First-principles data

crystal  space group  case  method  remark  volume per atom [Å³/atom]  lab value
orthorhombic lanthanum scandate  -  uniaxial strain ε = +4.5% along [100]  MACE-MPA-0 (machine-learned potential)  -  13.8  unstrained LaScO3 (Pnma): volume 13.31 Å³/atom (diffraction)
monoclinic BiTl2SbTe4  C2/m  uniaxial strain ε = +0.75% along [100]  PET-OMat-S (machine-learned potential)  -  36.0  -
trigonal ordered Sc0.5Al0.5N  P3m1  -  PBEsol  -  12.2  -
ε-indium monoselenide  -  -0.8% (0001) biaxial strain  PET-OMAD-S+D3(BJ) (machine-learned potential)  -  27.0  -
CuAu-ordered GaAs0.5P0.5  -  -3% (001) biaxial strain  PET-OMat-S+D3(BJ) (machine-learned potential)  -  20.8  -
trigonal Sn2NiLi  P-3m1  -  PBEsol  -  19.8  -
monoclinic SnSi2O6  C2  +0.75% (001) biaxial strain  optB88-vdW  -  13.8  -
orthorhombic GaInNSb  Pmm2  -  MACE-MPA-0 (machine-learned potential)  doubtful: it relaxed to a cell whose proportions differ from the given one's by over 8%  21.5  -
tetragonal ordered Sr0.5Ca0.5HfO3  P4/mmm  -  PBE  -  14.0  -
cubic AlTlLi2  Fm-3m  -  PBEsol  -  17.4  -
monoclinic Ge2CO6  C2  +1.6% (001) biaxial strain  PBEsol  -  11.3  -
monoclinic AlB4N3As2  Cm  -  GFN1-xTB (tight binding)  doubtful: it relaxed to a cell whose proportions differ from the given one's by over 8%  12.2  -
orthorhombic Mg2PbSeTe2  Imm2  -  PBEsol  -  34.8  -
trigonal Ge2Si  P3m1  -  GFN1-xTB (tight binding)  -  23.5  -
monoclinic ordered Zr0.125Ti0.875N  P2/m  uniaxial strain ε = +3.6% along [001]  PBEsol  -  9.8  -
platinum (Pt)  -  -  PBE  -  15.6  volume 15.09 Å³/atom (diffraction)